Cs2NaZnF6 in Fm-3m, at 16 GPa; DFT (PBEsol); average volume per atom: 13.1 A^3/atom
CSi2 in Imm2, no. 44; DFT-LDA; average volume per atom: 12.5 A^3/atom
SrCaRh2Zn in Imm2; DFT (PBEsol); average volume per atom: 20.7 A^3/atom
GaCdSbS in R3m, no. 160; HSE06 hybrid DFT; average volume per atom: 27.3 A^3/atom
W2ZrS5Se in Cm, no. 8; r2SCAN+rVV10; average volume per atom: 20.3 A^3/atom
L12 Pd3Fe, at 10 GPa; r2SCAN+rVV10; average volume per atom: 13.6 A^3/atom
SnCo2Ge2 in P-3m1, no. 164; DFT (PBEsol); average volume per atom: 15.0 A^3/atom
Co4VTiTa6 in Amm2, no. 38; r2SCAN meta-GGA; average volume per atom: 14.9 A^3/atom
Zr2TiNb6 in Fmmm, at 6 GPa; r2SCAN meta-GGA; average volume per atom: 18.2 A^3/atom
FeCuI4 in I-4, no. 82; DFT (PBEsol) (remark: not the ground state); average volume per atom: 34.1 A^3/atom
BiAuCa2 in Fm-3m, no. 225; DFT (PBEsol); average volume per atom: 26.3 A^3/atom
Zn6CuV in P4/mmm, no. 123; HISS; average volume per atom: 13.8 A^3/atom
ZnNiPdCa2 in Imm2, no. 44, +3% biaxial strain in the (001) plane; PET-OMat-S (machine-learned potential); average volume per atom: 21.3 A^3/atom
GaZnTiHf in I-4m2, no. 119; DFT (PBEsol); average volume per atom: 16.2 A^3/atom
ZrHf4S9Te in P3m1, no. 156, -1.5% uniaxial strain along [11-20]; HSE06+D3(BJ); average volume per atom: 21.7 A^3/atom
MgBaB2O5 in C2, no. 5, -1% biaxial strain in the (100) plane; HSE12s; average volume per atom: 13.0 A^3/atom
BaC2N2S2 in C2/c, no. 15; r2SCAN meta-GGA; average volume per atom: 21.8 A^3/atom; vs experimental value: volume = 21.29 Å³/atom (diffraction)
Pb2Sn3Si3 in P3m1, no. 156, +1% biaxial strain in the (10-10) plane; optPBE-vdW (remark: doubtful: the k-mesh, or the interpolation on it, may be too coarse); average volume per atom: 32.4 A^3/atom
InAgAu4 in C2/m, no. 12, +0.8% uniaxial strain along [001]; DFT (PBEsol); average volume per atom: 17.5 A^3/atom
Pt in R-3m; HSE06 hybrid DFT; average volume per atom: 15.2 A^3/atom; vs experimental value: Pt (Fm-3m): volume = 15.09 Å³/atom (diffraction)
C15 Co2Nb, +3% uniaxial strain along [111]; DFT-LDA; average volume per atom: 12.2 A^3/atom; vs experimental value: unstrained Co2Nb (Fd-3m): volume = 12.95 Å³/atom (diffraction)
NiTiZr in P4/nmm, no. 129; HSE06 hybrid DFT; average volume per atom: 16.4 A^3/atom
Al6InSb3As4 in C2/m, no. 12, at 8 GPa; HSE06 hybrid DFT; average volume per atom: 19.2 A^3/atom
CuAg3Cl4 in I-42m, no. 121, +2.4% biaxial strain in the (100) plane; MACE-MPA-0 (machine-learned potential); average volume per atom: 26.0 A^3/atom
BaGeTeO6 in P-6c2, no. 188; SevenNet-l3i5 (machine-learned potential); average volume per atom: 15.2 A^3/atom
Ru4NbWTi2 in P4/mmm, no. 123; HSE06 hybrid DFT; average volume per atom: 14.7 A^3/atom
NaMoCl6 in R-3, +2% uniaxial strain along [0001]; r2SCAN meta-GGA; average volume per atom: 25.7 A^3/atom
BeMgSrN2 in I4mm, no. 107; r2SCAN meta-GGA; average volume per atom: 14.6 A^3/atom
γ-PbCsI3 in Pnma, no. 62, -0.8% uniaxial strain along [100]; r2SCAN+rVV10; average volume per atom: 44.3 A^3/atom; vs experimental value: unstrained PbCsI3 (Pnma): volume = 44.39 Å³/atom (293 K, diffraction)
AlIn2BN4 in I-4, no. 82, +1% uniaxial strain along [110]; r2SCAN meta-GGA; average volume per atom: 11.2 A^3/atom
AlZn2Cu in Pmm2, no. 25; HSE12s; average volume per atom: 14.4 A^3/atom
Ga3In3Sb4As2 in P3m1, no. 156; DFT (PBEsol); average volume per atom: 29.5 A^3/atom